When MoPt2Au2 (P-3m1) is calculated with vdW-DF3-opt1, the volume per atom is 16.1 A^3/atom. When full-Heusler Co2FeAl ((001) in-plane biaxial strain of -3%) is calculated with LDA, the volume per atom is 10.6 A^3/atom. When Ge3C (R-3m) is calculated with PBEsol, the volume per atom is 17.4 A^3/atom. When SrPdAg4 (P-6m2) is calculated with HISS+SOC, the volume per atom is 21.4 A^3/atom. We ran PBEsol on Pt4Si (I4/m) and found that its volume per atom is 14.9 A^3/atom. Measurements on SnCl2 (Pnma) find a volume of 26.49 Å³/atom (diffraction). When SnCl2 (C2/m) is calculated with LDA, the volume per atom is 25.0 A^3/atom. When PtSi2 (Fm-3m) is calculated with HSE06, the volume per atom is 15.9 A^3/atom. We ran PBEsol on HfZrHgIn (I4/mmm) (at p = 15 GPa) and found that its volume per atom is 18.6 A^3/atom. When Ir2AuZn3 (P4/mmm) is calculated with HSE06, the volume per atom is 14.3 A^3/atom. We ran r2SCAN on Zr4PtCu (I422) and found that its volume per atom is 19.6 A^3/atom. Experiment gives Nb3Sn (Pm-3n) a volume of 18.42 Å³/atom (diffraction). When cubic Nb3Sn is calculated with r2SCAN, the volume per atom is 18.7 A^3/atom. We ran PET-MAD-S 1.6 (machine-learned potential) on Rb2InBiCl6 (R3) and found that its volume per atom is 35.0 A^3/atom. When ZnAgAsO4 (Cmcm) is calculated with HSE06, the volume per atom is 12.4 A^3/atom. When MgCdMo2N4 (P-3m1) is calculated with r2SCAN, the volume per atom is 10.6 A^3/atom. We ran r²SCAN+rVV10 on Sr2SiO4 (P21/m) and found that its volume per atom is 14.5 A^3/atom. In experiments on unstrained WNi4 (I4/m), the volume is 11.67 Å³/atom (diffraction). When D1a WNi4 (-2.4% [110] uniaxial strain) is calculated with HSE06, the volume per atom is 11.2 A^3/atom.